First-principles data

[RPBE] InSc2BN4 (space group #8), (010) in-plane biaxial strain of +0.75% (remark: doubtful: this method may have relaxed the cell to another structure than the given one): hole effective mass (harmonic mean over directions) = 1.248 m0, E(ε) − E(0) = 0.342 meV atom⁻¹, mean in-plane stress (negative in compression) = 0.641 GPa
[DFT-PBEsol] SnSSe, nanosheet, both in-plane lattice constants changed by +1.6% (remark: doubtful): hole effective mass (harmonic mean over directions) = 0.377 m0
[DFT-r2SCAN] TiCrN2 (space group #123): N(E) within ~0.2 eV of E_F = 0.290 states/eV per atom, average v_F = 6.226 10⁵ m/s, spin polarisation near the Fermi level = -21.80 %, largest on-site spin moment = 2.601 Bohr magnetons
[DFT-PBE] Pb4AsTe2Br (space group #1), P1-type ordering: relative energy vs. C2/m ordering = -0.962 meV atom⁻¹
[PET-OMat-S (machine-learned potential)] CoFe (space group #65): mean atomic volume = 11.4 Å³/atom [experimental value: CoFe (Pm-3m): volume 11.66 Å³/atom (diffraction)]
[MS2] GeOHCl (space group #25): mean atomic volume = 15.1 Å³/atom
[DFT-PBE] TiO2 (space group #137), at the lattice parameters of HfO2: electron band mass = 0.71 m0 [experimental value: unstrained TiO2 (anatase, I41/amd): electron mass 1 m_e (smallest effective mass, slightly oxygen-deficient)]
[DFT-PBE] NbSiC2 (space group #156), (0001) in-plane biaxial strain of +0.8%: mean atomic volume = 12.5 Å³/atom
[DFT-PBEsol] SrIn2TiO6 (space group #155): electron band mass = 1.03 m0
[DFT-PBEsol] Mo3Al5 (space group #47): mean atomic volume = 14.9 Å³/atom
[HSEsol] Sc2Se2Te, nanosheet, both in-plane lattice constants changed by +2.4%: calculated E_g^dir = 2.385 eV
[WC] Cs6Cr2O5 (space group Cm): calculated E_gap = 0.00 eV
[DFT-PBE] Co2NiAl (space group Pmmm): calculated E_gap = 0.00 eV
[DFT-r2SCAN] CuAuO2 (space group R-3m), at 6 GPa: magnetization M = 0.41 Bohr magnetons per atom
[MACE-MPA-0 (machine-learned potential)] Sc6InSnC2 (space group Fm-3m), +2% uniaxial strain along [110], other dimensions held: E(ε) − E(0) = 4.791 meV atom⁻¹, uniaxial stress (+ tensile, − compressive) = 4.032 GPa
[DFT (LDA)] Na2TaNbO6 (space group #148) (remark: doubtful): electron band mass = 0.46 m0